Simulation summary

BAs [P6_3/mmc], +4.5% [11-20] uniaxial strain by rev-vdW-DF2 → unit-cell parameter a 3.400 Å, theoretical density 3.735 g/cm³, mean nearest-neighbour (NN) spacing 1.960 Å, minimum first-shell distance around As 1.960 Å, distance from arsenic to the furthest atom in its first coordination sphere 2.007 Å, avg. transverse strain εT -0.736 % [expt.: unstrained BAs (F-43m): density 5.22 g/cm³]
NbTi3O8 [C2/m], -1% (001) biaxial strain by PBEsol → volume 10.6 A^3/atom
MgSiAs2 [R-3m], +1% (0001) biaxial strain by MACE-MPA-0 (machine-learned potential) → elastic strain energy 1.591 meV/atom, average in-plane stress (tensile positive) 1.325 GPa
tetrataenite (NiFe), (110)-plane biaxial strain: +3%, cell clamped out of plane by LDA → electronic density of states near the Fermi level (within about 0.2 eV) 0.739 states/eV per atom, mean Fermi velocity ⟨vF⟩ 3.937 10⁵ m/s, DOS spin polarization near EF -20.88 %, maximum spin magnetic moment on a single atom 2.401 μ_B, elastic strain energy 28.06 meV/atom, average in-plane stress (tensile positive) 13.32 GPa [expt.: unstrained Fe0.5Ni0.5 (alloy, Fm-3m): ordered moment 2.6 μB (for Fe, neutron diffraction and magnetometry)]
CoFe2O4 [Fd-3m], 5 GPa by optB86b-vdW → total magnetic moment per atom 0.71 μB per atom [expt.: CoFe2O4 (spinel, Fd-3m) at ambient pressure: saturation moment per atom 0.529 μB (0 K)]
NaCrSe2 [R-3m] by PBE → maximum spin magnetic moment on a single atom 2.829 μ_B [expt.: ordered moment 2.3 μB (for Cr, neutron diffraction)]
ordered CdS0.5Se0.5 [P3m1], P3m1 ordering, 12% unlike pairs by PBEsol → relative energy taking the P3m1 atomic ordering with 25% unlike-species pairs as zero -0.237 meV/atom
Pb6C5Ge [P3m1] by rev-vdW-DF2 → electronic density of states near the Fermi level (within about 0.4 eV) 0.228 states/eV per atom
CuPt-ordered In0.5Ga0.5As by HSEsol → calculated band gap 0.41 eV [expt.: In0.5Ga0.5As (alloy, F-43m): band gap 0.72 eV (polycrystal, 300 K, direct, n = 5e16 to 2.5e18 cm-3, photoconductivity)]
cubic BaTiO3 [Pm-3m], applied [001]–[110] shear of +2.25% by GW (G0W0@PBE) → calculated band gap 2.97 eV [expt.: unstrained BaTiO3 (Pm-3m): band gap 3.41 eV (thermal gap from high-temperature equilibrium conductivity (above 600 C), conductivity minimum vs PO2)]
Al2PAs [P3m1], +3% biaxial strain in the (0001) plane by PBE → elastic strain energy 19.82 meV/atom, average in-plane stress (tensile positive) 4.599 GPa
W2MoO9 [Cmmm], +1% (001) biaxial strain by PBE → calculated band gap 0.19 eV
ordered Al0.5In0.5 [Imma] by PBE → formation energy 0.19 eV atom⁻¹
AsTaO4 [Cmmm] by PBE → volume 12.4 A^3/atom
Mn2Fe5Co [Amm2] by PBE → total magnetic moment per atom 1.86 μB per atom
Hf2TiSiO8 [I-4m2] by PET-OMat-S+D3(BJ) (machine-learned potential) → volume 11.5 A^3/atom
ordered MoS1.5Se0.5 [P-3m1], (0001)-plane biaxial strain: +3%, cell clamped out of plane by PBE+D3(BJ) → reciprocal of the direction-averaged inverse hole effective mass 0.714 mₑ, elastic strain energy 24.60 meV/atom, average in-plane stress (tensile positive) 7.179 GPa
AgNbO3 [Cmcm], +0.5% uniaxial strain along [001] by PBEsol → volume 11.9 A^3/atom [expt.: unstrained AgNbO3 (Pbcm): volume 12.15 Å³/atom (292 K, diffraction)]
cubic CsPbI3 by PBEsol → calculated band gap 1.20 eV
ordered GaTe0.25Se0.25S0.5 [P3m1], -1.6% (0001) biaxial strain by PBE+D3(BJ) (remark: without LO-TO splitting) → highest optical phonon frequency at Γ 340 1/cm
IrNiSi2 [Pmn2_1] by PBEsol → formation energy -0.69 eV atom⁻¹
GaVO4 [P-42_1m] by PBEsol (remark: doubtful) → reciprocal of the direction-averaged inverse hole effective mass 3.070 mₑ
scheelite SrWO4 by r2SCAN → unit-cell parameter a 5.445 Å, cell length c 11.94 Å, theoretical density 6.295 g/cm³, mean nearest-neighbour (NN) spacing 1.926 Å, minimum first-shell distance around W 1.796 Å, distance from tungsten to the furthest atom in its first coordination sphere 1.796 Å [expt.: a = 5.4, c = 11.9 Å (tetragonal), density 6.354 g/cm³ (scheelite)]
ordered Mg0.75Zn0.25Se [C2/m] by PBEsol (remark: doubtful) → static dielectric constant 27.0